DFT results

As1 Ba2 Br2 Cs1 (P-6m2, hexagonal) was studied in PET-OMAD-S+D3(BJ) (machine-learned potential), where its bulk elastic modulus equals 24 GPa.

InN (F-43m) was studied in GFN1-xTB (tight binding), where its bulk elastic modulus equals 78 GPa. Measurements on InN (wurtzite, P63mc) find a bulk modulus of 139 GPa (from measured elastic constants).

Within MACE-MPA-0 (machine-learned potential), Al2 Co3 Pt3 (Fmmm, orthorhombic) is found to have a bulk elastic modulus of 207 GPa.

ordered Al0.25Sc0.5In0.25N (P4/mmm, tetragonal) was studied in SevenNet-0 (machine-learned potential), where its bulk elastic modulus equals 199 GPa.

Fe9 Mn1 Pd1 Pt1 (Pm, monoclinic) was studied in PET-OMat-S (machine-learned potential), where its bulk elastic modulus equals 150 GPa.

In2CO (P3m1) was studied in SevenNet-0 (machine-learned potential), where its bulk elastic modulus equals 109 GPa.

CdZnSn2O6 (R3) was studied in SevenNet-0 (machine-learned potential), where its bulk elastic modulus equals 132 GPa.

La1 Na1 O6 Zr2 (P4/mmm, tetragonal) was studied in SevenNet-l3i5 (machine-learned potential), where its bulk elastic modulus equals 157 GPa.

rock salt GeSe was studied in GGA-PBE, where its bulk elastic modulus equals 58 GPa. In experiments on GeSe (Pnma), the bulk modulus is 37.9 GPa.

Within PET-MAD-S 1.6 (machine-learned potential), Cd1 Mo1 O6 Si1 (P312, trigonal) is found to have a bulk elastic modulus of 148 GPa.

Within SevenNet-0 (machine-learned potential), O4 Si1 Ti1 (Cmmm, orthorhombic) is found to have a bulk elastic modulus of 240 GPa.

Al3 In3 N5 P1 (P3m1, trigonal) was studied in PET-MAD-S 1.6 (machine-learned potential), where its bulk elastic modulus equals 142 GPa.